DFT results

Crystal  Space group  System  Theory  Remark  Highest phonon wavenumber at q = 0 (without LO–TO splitting) [cm⁻¹]  experiment
rhombohedral C  R-3m  under uniaxial strain of +2.4% in the [0001] direction  r2SCAN+rVV10  doubtful: the k-mesh, or the interpolation on it, may be too coarse; without LO-TO splitting  1612  unstrained C (diamond, Fd-3m): highest zone-centre phonon = 1331 cm⁻¹ (Raman)
Li4CuNI2  Immm  -  LDA  without LO-TO splitting  682  -
trigonal CaO₆Zn₅  P31m  -  PBEsol  without LO-TO splitting  574  -
rhombohedral As₂In₄NSb  R3m  -  PBEsol  without LO-TO splitting  496  -
ZrNb2N  P4/nmm  -  PBEsol  without LO-TO splitting  558  -
orthorhombic Cu2GeSe3  Imm2  +1% biaxial strain in the (010) plane, other dimensions held  r2SCAN  without LO-TO splitting  264  -
monoclinic Ga₄O₈Si  C2/m  +4.5% (001) biaxial strain  r2SCAN  without LO-TO splitting  869  -
tetragonal MnPb₂  I4/mcm  under +1.5% shear between [110] and [001]  PBEsol  without LO-TO splitting  159  -
tetragonal AgInLa₆Zn₄  I4/mmm  +2.4% uniaxial deformation along [001], cell otherwise fixed  PET-OMat-S (machine-learned potential)  without LO-TO splitting  120  -
LiScNiSi  F-43m  +1.2% biaxial strain in the (001) plane  r2SCAN  without LO-TO splitting  449  -
rhombohedral Au₃Cs₃P₂  R-3m  under uniaxial strain of +1.5% in the [11-20] direction  PBEsol  without LO-TO splitting  318  -
cubic OSc₃Sn  Pm-3m  -  MACE-MPA-0 (machine-learned potential)  without LO-TO splitting  357  -
tetragonal CuNiZn₂  P4/mmm  -  PBEsol  without LO-TO splitting  250  -
RbTcF6  Fm-3m  +3% biaxial strain in the (110) plane, other dimensions held  WC  without LO-TO splitting  649  -
rhombohedral Mg₆SeTe₅  R3  +1% (10-10) biaxial strain  PBEsol  without LO-TO splitting  273  -
TlGa3Al2P6  P3m1  -  SevenNet-0 (machine-learned potential)  without LO-TO splitting  395  -
tetragonal Cu₂O₄Si  I-42d  -  PET-OMat-S (machine-learned potential)  without LO-TO splitting  856  -
trigonal S₂Se₄Ti₃  P-3m1  constrained to the Ge₃S₂Se₄ lattice  rVV10  without LO-TO splitting  318  -
tetragonal Ni₂Si₂Zr  I4/mmm  -  HSEsol  without LO-TO splitting  495  -
cubic Ag₄AlTa  F-43m  -  HISS  without LO-TO splitting  309  -
Ga3Al2As3P2  Cm  -  PBEsol  without LO-TO splitting  427  -
triclinic As₂Cd₂Ge₂P₂PbSn  P1  +1.6% (100) biaxial strain  r2SCAN  without LO-TO splitting  318  -
monoclinic MnP₄Ru  P2/m  -  r2SCAN  doubtful; without LO-TO splitting  477  -
HfTaNb2Ge2  I4mm  -  PBEsol  without LO-TO splitting  313  -
cubic Ag₃HfNaS₄  P-43m  under +3.38% shear between [001] and [110]  r2SCAN  without LO-TO splitting  368  -
FrOsF6  R-3m  -2% biaxial strain in the (10-10) plane  r2SCAN  without LO-TO splitting  677  -
wurtzite CdTe  P63mc  +3% biaxial strain in the (11-20) plane, other dimensions held  PBEsol+D3(BJ)  without LO-TO splitting  143  unstrained CdTe (F-43m): highest zone-centre phonon = 141 cm⁻¹ (Raman scattering)
HfPt2Si2  I4/mmm  on the lattice of HfNi2Si2  r2SCAN  without LO-TO splitting  785  -
trigonal Al₂LaSi₂Y  P-3m1  -  PBEsol  without LO-TO splitting  439  -
rhombohedral Cu₄Sb₂Sr  R-3m  -  HSE06  without LO-TO splitting  181  -
Ga2AlP2As  Imm2  -  PET-OMAD-S (machine-learned potential)  without LO-TO splitting  419  -
monoclinic HfLi₂Na₂O₄  C2/m  -  r2SCAN  without LO-TO splitting  644  -